{"compound": "AuTeO₄", "space_group": "C2/m, #12", "method": "r2SCAN", "cell volume per atom [Å³/atom]": 12.9}
{"compound": "Ti₃Pd₂Si₃", "space_group": "Cmcm, #63", "method": "r2SCAN", "cell volume per atom [Å³/atom]": 15.0}
{"compound": "NbVGaC", "space_group": "P-6m2", "method": "r2SCAN", "cell volume per atom [Å³/atom]": 13.2}
{"compound": "WSF₄", "space_group": "Pca2₁, #29", "method": "r²SCAN+U+rVV10", "cell volume per atom [Å³/atom]": 17.3, "experiment": "volume = 18.40 Å³/atom (diffraction)"}
{"compound": "RbZnSbBr₆", "space_group": "P312, #149", "method": "r²SCAN+rVV10", "cell volume per atom [Å³/atom]": 35.1}
{"compound": "C₁₁H₁₆Cl₂N₂OPdS", "space_group": "P1̄, #2", "method": "r²SCAN+rVV10", "cell volume per atom [Å³/atom]": 9.8}
{"compound": "RbBiSiTe₄", "space_group": "P2₁/m, #11", "method": "r²SCAN+rVV10", "cell volume per atom [Å³/atom]": 36.2}
{"compound": "Y3RhPd2InSn2", "space_group": "Amm2", "method": "r2SCAN", "cell volume per atom [Å³/atom]": 21.4}
{"compound": "YNi₄Ga₈", "space_group": "I4/mmm, #139", "method": "r2SCAN", "cell volume per atom [Å³/atom]": 14.2}
{"compound": "Mg₃Pd₇Si₄", "space_group": "C2/m, #12", "method": "r2SCAN", "cell volume per atom [Å³/atom]": 15.7}
{"compound": "Y₃SbP₂", "space_group": "P3̄m1, #164", "method": "r2SCAN", "cell volume per atom [Å³/atom]": 25.0}
{"compound": "Ru₂ZrGa", "space_group": "P4/mmm, #123", "method": "r2SCAN", "cell volume per atom [Å³/atom]": 15.3}
{"compound": "Y₃PdSi₂", "space_group": "Pnma, #62", "method": "r2SCAN", "cell volume per atom [Å³/atom]": 22.9}
{"compound": "Au₂BiP₂", "space_group": "Cmcm, #63", "method": "r2SCAN", "cell volume per atom [Å³/atom]": 21.1}
{"compound": "CaZrIr4", "space_group": "F-43m", "method": "r2SCAN", "cell volume per atom [Å³/atom]": 17.2}
{"compound": "Sr₄In₃Al", "space_group": "Pmm2, #25", "method": "r2SCAN", "cell volume per atom [Å³/atom]": 34.8}
{"compound": "BaCaLa₂Te₄", "space_group": "P2/m, #10", "method": "r²SCAN+rVV10", "cell volume per atom [Å³/atom]": 35.4}
{"compound": "C₁₆H₁₃BrN₂O₃", "space_group": "Cc, #9", "method": "r²SCAN+rVV10", "cell volume per atom [Å³/atom]": 10.0}
{"compound": "RhAuBi3", "space_group": "P21/c", "method": "r²SCAN+rVV10", "cell volume per atom [Å³/atom]": 25.6}
{"compound": "Ca₂RhIr₃P₄", "space_group": "P4̄m2, #115", "method": "r2SCAN", "cell volume per atom [Å³/atom]": 16.1}
{"compound": "Pt₃In₈Ga", "space_group": "Pm3̄m, #221", "method": "r2SCAN", "cell volume per atom [Å³/atom]": 22.3}
{"compound": "La₂Ag₃Ga", "space_group": "Pmm2, #25", "method": "r2SCAN", "cell volume per atom [Å³/atom]": 24.3}
{"compound": "PrCd2", "space_group": "P6/mmm", "method": "r2SCAN", "cell volume per atom [Å³/atom]": 26.1, "experiment": "PrCd2 (P-3m1): volume = 25.29 Å³/atom (diffraction)"}
{"compound": "Rb₂NaHgCl₅", "space_group": "Cmc2₁, #36", "method": "r²SCAN+rVV10", "cell volume per atom [Å³/atom]": 28.5}